Computed values

## tetragonal NaCuO₂ (P4/mmm)
PBE+D3 results
remark: doubtful: it includes the strain energy of another functional's geometry
E_f: -0.77 eV per atom

## cubic TiCoBi (F4̄3m)
MACE-MPA-0 (machine-learned potential) results
E_f: -0.32 eV per atom

## trigonal Mg₄As₂O₉ (P3̄), ordered P3̄ structure with 67% unlike-atom pairs
r2SCAN meta-GGA results
remark: doubtful: it includes the strain energy of another functional's geometry
E_f: -2.20 eV per atom

## rhombohedral Au₃Cu₃Sn₂ (R3̄m)
LAK results
atomic volume: 18.0 A^3/atom

## monoclinic Ti₂SiGe (P2/m), (001) in-plane biaxial strain of +3%, no out-of-plane cell relaxation
GGA-PBEsol results
lowest optical phonon frequency at Γ (imaginary shown as negative): 73.01 cm^-1

## orthorhombic NaMnZrO₄ (Imma)
PBE+U results
unit-cell parameter a: 6.039 Å
unit-cell edge length b: 6.440 Å
lattice parameter c: 9.566 Å

## tetragonal MgSn₅O₆ (P4mm), (001) in-plane biaxial strain of +1.6%, no out-of-plane cell relaxation
r2SCAN+D3(BJ) results
harmonic mean of the directional hole effective masses: 1.428 mₑ
strain energy E_s: 4.867 meV per atom
mean in-plane stress (negative in compression): 3.028 GPa

## CuBiTe2 (P-4m2)
PBE+D3(BJ) results
atomic volume: 29.2 A^3/atom

## NiSe (P42/mmc)
GGA-PBEsol results
atomic volume: 18.1 A^3/atom
experiment: NiSe (P63/mmc): volume 15.55 Å³/atom (diffraction)

## rhombohedral Ca₃WO₆ (R3̄), at p = 8 GPa
PBE0@PBE results
calculated band gap E_g: 6.04 eV
experiment: Ca3WO6 (P21/c) at ambient pressure: band gap 3.6 eV (powder, diffuse reflectance)

## orthorhombic ZrNiSi₂ (Pmn2₁), uniaxial strain ε = +3% along [001]
GGA-PBE results
unit-cell parameter a: 3.854 Å
unit-cell edge length b: 5.655 Å
lattice parameter c: 5.385 Å
D_calc: 5.832 g cm⁻³
avg. NN distance r_NN: 2.454 Å
minimum first-shell distance around Ni: 2.348 Å

## Cs2AgYCl6 (Fm-3m), +4.5% uniaxial strain along [001]
GGA-PBEsol results
D_calc: 3.724 g cm⁻³
avg. NN distance r_NN: 2.828 Å
minimum first-shell distance around Cl: 2.603 Å
d_max from Cl to its first coordination shell: 2.892 Å
average lateral strain: -1.164 %

## orthorhombic TaWN₂ (Pmm2)
DFT-LDA results
D(E) averaged from about 0.2 eV below to about 0.2 eV above E_F: 0.401 states/eV per atom
mean Fermi velocity ⟨v_F⟩: 4.943 10⁵ m/s

## orthorhombic SnGe (Pmm2), uniaxial strain ε = -3% along [010]
GGA-PBE results
d_max from Sn to its first coordination shell: 2.815 Å
average lateral strain: 0.724 %

## triclinic NaWOH₃ (P1̄)
GGA-PBE results
D(E) averaged from about 0.4 eV below to about 0.4 eV above E_F: 0.265 states/eV per atom

## monoclinic Y₂GaN₃ (Cm)
TPSS results
CBM effective mass: 0.24 mₑ

## AsMn2SbO6 (R3m)
GGA-PBE results
D(E) averaged from about 0.2 eV below to about 0.2 eV above E_F: 0.148 states/eV per atom
electron spin polarization in an energy window around E_F: 100 %
highest spin magnetic moment among all atomic sites: 3.730 Bohr magnetons

## pseudobrookite Fe₂TiO₅, (100) in-plane biaxial strain of -1.5%
GGA-PBEsol results
unit-cell parameter a: 3.771 Å
unit-cell edge length b: 9.719 Å
lattice parameter c: 9.679 Å
D_calc: 4.486 g cm⁻³
avg. NN distance r_NN: 1.909 Å
minimum first-shell distance around Ti: 1.865 Å
experiment: Fe2TiO5 (pseudobrookite, orthorhombic, Fe/Ti disordered, Cmcm): a = 3.732, b = 9.812 Å (single crystal, Cmcm setting, diffraction, on the paper's own axes); unstrained Fe2TiO5 (pseudobrookite, Cmcm): density 4.39 g/cm³ (mineral specific gravity)

## Fe4STe3 (Pmm2)
PBE+D3(BJ) results
D(E) averaged from about 0.2 eV below to about 0.2 eV above E_F: 0.684 states/eV per atom
electron spin polarization in an energy window around E_F: 1.64 %
highest spin magnetic moment among all atomic sites: 2.022 Bohr magnetons

## rhombohedral BaSnS₂ (R3̄m), in the PbSnS₂ lattice
GGA-PBEsol results
calculated lowest direct bandgap: 0.973 eV
experiment: unstrained BaSnS2 (monoclinic, P21/c): band gap 2.4 eV

## tetragonal Hf₅Mn₂Bi (I4/mcm)
GGA-PBE results
highest spin magnetic moment among all atomic sites: 0.880 Bohr magnetons

## Ge2SiN4 (I-42d), +2% biaxial strain in the (001) plane
GGA-PBE results
strain energy E_s: 7.722 meV per atom
mean in-plane stress (negative in compression): 5.692 GPa

## tetragonal V₄Ni₃P₈ (P4̄m2)
GGA-PBE results
magnetization M: 0.00 μB/atom

## SiGe2 (P-3m1)
GFN1-xTB (tight binding) results
atomic volume: 23.5 A^3/atom

## rhombohedral Bi₄Te₂Se (R3̄m)
PET-OMAD-S+D3(BJ) (machine-learned potential) results
E_f: -0.21 eV per atom

## monoclinic InCuH₂O₂ (C2)
GGA-PBEsol results
calculated band gap E_g: 0.00 eV

## monoclinic EuGaO₃ (C2/m), uniaxial strain ε = +1.6% along [100]
GGA-PBEsol results
d_max from Eu to its first coordination shell: 2.424 Å
average lateral strain: -0.548 %

## cubic AlLaO3 (Pm-3m)
r2SCAN meta-GGA results
CBM effective mass: 0.56 mₑ

## monoclinic Ge₃SiO₈ (P2), uniaxial strain ε = +3% along [100]
HSE06@PBE results
calculated band gap E_g: 3.82 eV

## rhombohedral In₂Al₃N₂As₃ (R3m), at p = 2 GPa
HSE06 hybrid DFT results
calculated band gap E_g: 0.00 eV

## orthorhombic HfZrW₃Ti₃Si₈ (Pmm2), (001) in-plane biaxial strain of +1.2%
GGA-PBE results
atomic volume: 15.9 A^3/atom

## rhombohedral Ta₃Se₈ (R3̄)
MACE-MPA-0 (machine-learned potential) results
E_f: -0.39 eV per atom